crystal, symmetry, case, lab value, method, volume [Å3/atom]
trigonal NbWAl10, No. 149, biaxially strained by +3% in the (0001) plane, -, r2SCAN, 16.2
α-quartz SiO2, -, -, "volume 12.58 Å³/atom (298 K, diffraction)", rigid-ion Morse (force field), 12.7
orthorhombic ScNbSi2, No. 38, -, -, PBEsol, 16.3
rhombohedral LuTbTe2, No. 166, -, -, PBEsol, 27.6
cubic Si5Ge3, No. 215, -, -, PBEsol, 20.9
PbSn, R-3m, started as R3m, -, r2SCAN, 31.0
tetragonal Al3Ti2N3O4, No. 119, -, -, PBEsol, 10.7
monoclinic HfNb3O8, No. 12, -, -, PBEsol, 11.9
trigonal ScGe2SbSe5, No. 156, -, -, rev-vdW-DF2, 24.1
monoclinic TiWN, No. 8, biaxially strained by -1.5% in the (001) plane, -, AM05, 11.7
orthorhombic SrSnZr2O6, No. 25, -, -, MACE-MPA-0 (machine-learned potential), 15.0
trigonal Ga2NP, No. 156, -, -, revTPSS, 15.7
tetragonal Ni2CN, No. 123, -, -, r2SCAN, 8.3
tetragonal Nb3MoCo8, No. 115, 6 GPa, -, SevenNet-0 (machine-learned potential), 12.3
monoclinic Ta2NbVO10, No. 6, -, -, PBE, 13.8
Al3B3N4As2, P3m1, at 3 GPa, -, r2SCAN+D3(BJ), 12.1
orthorhombic Sn3GeO8, No. 65, -, -, MACE-MPA-0 (machine-learned potential), 11.8
orthorhombic AuAg2Sb3, No. 42, -, -, MACE-MPA-0 (machine-learned potential), 23.5
monoclinic TaNbP2, No. 5, biaxially strained by +1% in the (010) plane, -, PBE, 16.1
CdZnSSe, R3m, -, -, PBEsol, 23.4
trigonal HgS, No. 152, -, volume 23.55 Å³/atom (diffraction), PET-OMAD-S (machine-learned potential), 20.4
hexagonal La2O3, P-3m1, +2% uniaxial strain along [11-20], unstrained La2O3 (Ia-3): volume 18.62 Å³/atom (diffraction), MACE-MPA-0 (machine-learned potential), 16.6
orthorhombic BaPbSn2O6, No. 38, biaxially strained by +0.5% in the (001) plane, -, PET-OMAD-S+D3(BJ) (machine-learned potential), 13.7
monoclinic Cd3SeTe2, No. 8, -1% uniaxial strain parallel to [001], -, MACE-MPA-0 (machine-learned potential), 34.4